compound, symmetry, case, lab value, method, remark, result
ordered K0.5Rb0.5CdIrCl6, "C2, monoclinic", -1% uniaxial strain parallel to [100], -, r2SCANh, -, calculated Eg^dir 3.467 eV
Pd3S, Cmcm, +1% biaxial strain in the (010) plane, -, DFT (PBEsol), -, mean atomic volume 15.3 A^3/atom
Ga2PtNiZr8, "P422, tetragonal", -, -, MACE-MPA-0 (machine-learned potential), -, E_form -0.50 eV/atom
Pd3Ir, "Pm-3m, cubic", -, -, DFT-LDA, -, mean atomic volume 14.1 A^3/atom
Al2Ga2BP5, "R3m, rhombohedral", -, -, DFT (PBEsol), -, reciprocal of the direction-averaged inverse hole effective mass 0.268 m₀
Mn2Co3In, Cmmm, -, -, PET-OMat-S (machine-learned potential), -, E_form 0.05 eV/atom
HgCd2S3, "I4/mmm, tetragonal", -, -, vdW-DF-C09, -, calculated band gap Eg 0.00 eV
HgLi2SiS2Se2, "Ama2, orthorhombic", -, -, DFT (PBEsol), -, E_form -0.78 eV/atom
GaHgTe2, "I4/mcm, tetragonal", -, -, vdW-DF-cx, -, mean atomic volume 26.6 A^3/atom
Al2RuBi3O9, "P-3m1, trigonal", -, -, r2SCAN meta-GGA, -, magnetic moment per atom 0.07 μB/atom
Al4InNSb4, "I-4, tetragonal", under an applied pressure of 1 GPa, -, HSEsol, -, calculated Eg^dir 1.348 eV; reciprocal of the direction-averaged inverse hole effective mass 0.586 m₀
Ga2ZnS2TeSe, "P1, triclinic", -, -, SCAN+rVV10, -, median optical transition energy 5.391 eV
CO2, "R-3m, rhombohedral", -, "CO2 (Pa-3): volume = 14.82 Å³/atom (150 K, diffraction)", PBEsol+D4, -, mean atomic volume 15.4 A^3/atom
AuCaAs, "P-6m2, hexagonal", -, -, r2SCAN meta-GGA, -, E_form -0.96 eV/atom
In2S3, "R-3m, rhombohedral", -, In2S3 (R-3c): volume = 21.83 Å³/atom (diffraction), PET-MAD-S 1.6+D3(BJ) (machine-learned potential), -, mean atomic volume 24.2 A^3/atom
MoSiC2, "P-4m2, tetragonal", under an applied pressure of 2.5 GPa, -, DFT-LDA, without LO-TO splitting, top zone-centre optical mode 738 cm-1
ordered Zr0.5Ti0.5FeIrIn, "P-4m2, tetragonal", -, -, revTPSS, doubtful: it includes the strain energy of another functional's geometry, E_form -0.37 eV/atom
CuPtCo5, "I4mm, tetragonal", sheared by +0.75% between the [110] and [001] axes, -, DFT (PBEsol), -, magnetic moment per atom 1.22 μB/atom
Ga4Ir2Sc, "R-3m, rhombohedral", -, -, DFT (PBEsol), -, mean atomic volume 15.8 A^3/atom
C24H16, P21, at 8 GPa, "C24H16 (P21): a = 6.157, b = 7.252, c = 16.757 Å (single crystal, single-crystal X-ray diffraction, on the paper's own axes)", rVV10, -, lattice parameter along the a axis 5.747 Å; unit-cell parameter b 6.234 Å; unit cell dimension c 16.11 Å; crystallographic density Dx 1.758 g/cm^3; avg. NN distance rNN 1.146 Å; shortest H–neighbor distance in the first coordination shell 1.078 Å
Ruddlesden-Popper Ba2SnO4, I4/mmm, -, -, r2SCANh, -, strong optical absorption onset E_onset at 10 μm⁻¹ 5.147 eV; R(589 nm) 10.55 %; RI at 589 nm 1.962; extinction coefficient k at 589 nm 0.000; RI at 193 nm 2.417; extinction coefficient k at 193 nm 0.432
Cr2TaZrC4, "R-3m, rhombohedral", -, -, r2SCAN meta-GGA, -, magnetic moment per atom 0.55 μB/atom
InPt6Co, "P4/mmm, tetragonal", -, -, MACE-MPA-0 (machine-learned potential), not the ground state, E_form -0.20 eV/atom
In3GaAs3Bi, "P4/mmm, tetragonal", -, -, r2SCAN+rVV10, -, R(589 nm) 65.36 %; RI at 589 nm 4.263; RI at 193 nm 1.127; extinction coefficient k at 193 nm 1.826